Calculated properties

According to rVV10, neutral antisite tungsten on the tantalum sublattice in TaWS4 in P-6m2, hexagonal (24-atom cell) has a density of states within about 0.4 eV of the Fermi level of 0.273 states/eV per atom.
According to DFT (PBE), Mg3ZnF8 in Pmmm, orthorhombic has a lattice constant a of 3.113 Å, a lattice constant b of 6.674 Å and a lattice constant c of 6.687 Å.
At the rSCAN level, a two-dimensional crystal of tantalum ditelluride in P63/mmc, hexagonal (1 layer) shows a density of states within about 0.2 eV of the Fermi level of 0.932 states/eV per atom.
At the MACE-MPA-0+D3(BJ) (machine-learned potential) level, HgZn3S2Te2 in Cm, monoclinic shows a formation energy of -0.41 eV/atom.
At the DFT-LDA level, a two-dimensional crystal of PdTa2N3Br3 in Cm, monoclinic (1 layer) shows a cleavage energy of 0.31 J/m2.
According to DFT (PBEsol), the (001) surface of NbH in I4/mmm (7.9 Å film) has a theoretical band gap of 0.00 eV.
According to PET-MAD-S 1.6 (machine-learned potential), copper in Fm-3m, cubic has a volume of 11.5 Å³/atom. In experiments on it, the volume is 11.81 Å³/atom (diffraction).
At the AM05 level, the (100) face of stishovite (silica) in P42/mnm, tetragonal (10.5 Å film) shows an electron affinity of 4.02 eV. In the lab, SiO2 (phase not stated) shows an electron affinity of 0.9 eV.
According to DFT (PBEsol), the InAlAsSb (11-20) surface in R3m, rhombohedral (6.5 Å film) has an electron affinity of 4.76 eV.
At the HSEsol level, the (010) surface of TaNbSb2 in Imm2 (9.3 Å film) shows a theoretical band gap of 0.00 eV.
At the DFT (PBEsol) level, the GaInAsSb (11-20) surface in P3m1, trigonal (4.4 Å film) (remark: doubtful: it includes the strain energy of another functional's geometry) shows a surface energy of 0.45 J/m2.
According to HSEsol, neutral antisite aluminum on the scandium sublattice (site 2 of 2) in Sc3Al2N5 in R-3m, rhombohedral (40-atom cell) has a theoretical widest gap near the Fermi level of 1.730 eV and a theoretical gap between filled and empty levels of 1.730 eV.
According to DFT (PBE), Zr2TiPtSi4 in Pm, monoclinic has a lattice constant a of 5.083 Å, a lattice constant b of 3.733 Å and a lattice constant c of 7.068 Å.
At the rev-vdW-DF2 level, sulfur-site phosphorus in TiPtS2Se2 in P-3m1, trigonal (1 in 8) shows a lattice constant a of 3.594 Å, a lattice constant c of 10.73 Å, a mean distance from the doped site to its 3 nearest neighbours of 2.481 Å and a change in volume per atom of -1.505 %.
At the RPBE level, a (11-20)-oriented slab of Li3InGa (about 9 Å thick, with Hg for the outermost In) shows a density of states within about 0.2 eV of the Fermi level of 0.373 states/eV per atom.
According to r2SCAN+D3(BJ), a two-dimensional crystal of Sb3GaSe4Te2 in Cm, monoclinic (1 layer) (remark: doubtful) has an ionization energy of 4.98 eV.
At the DFT (PBE) level, the rutile magnesium fluoride (001) surface (4.6 Å film) shows a surface energy of 1.04 J/m2.
According to rev-vdW-DF2, a two-dimensional crystal of Sc2Ge2S5 in P-3m1, trigonal (1 layer) has a theoretical band gap of 1.08 eV.
At the DFT (PBEsol) level, a sheet of NbWS2Te2 shows a lattice constant a of 3.410 Å, a lattice constant b of 5.918 Å, a mean distance to the nearest neighbour of 2.514 Å, a height between the outermost atoms of 3.378 Å and a mean distance from Te to its 3 nearest neighbours of 2.756 Å.
According to B3LYP, In2GaP3 in P3m1, trigonal (under +0.5% of biaxial strain in the (0001) plane ({111} on the underlying cubic axes)) has a theoretical widest gap near the Fermi level of 1.708 eV and a theoretical gap between filled and empty levels of 1.708 eV.
At the r2SCAN meta-GGA level, neutral antisite zinc on the palladium sublattice (site 2 of 2) in Pd6ZnPb in P4/mmm, tetragonal (32-atom cell, from the pure elements) shows a formation energy of -0.83 eV.
According to DFT (PBEsol), Ga3BP4 in P-43m, cubic (remark: doubtful) has a mean electronic relative permittivity of 11.16 and a long-wavelength refractive index (mean over directions) of 3.341.
At the DFT-LDA level, a neutral vacant magnesium site in Mg2PtSi in P63/mmc, hexagonal (32-atom cell) shows a density of states within about 0.4 eV of the Fermi level of 0.204 states/eV per atom.
At the DFT (PBEsol) level, a (110)-oriented slab of disilicon dinitride oxide (about 9 Å thick) shows a theoretical smallest direct gap of 3.828 eV.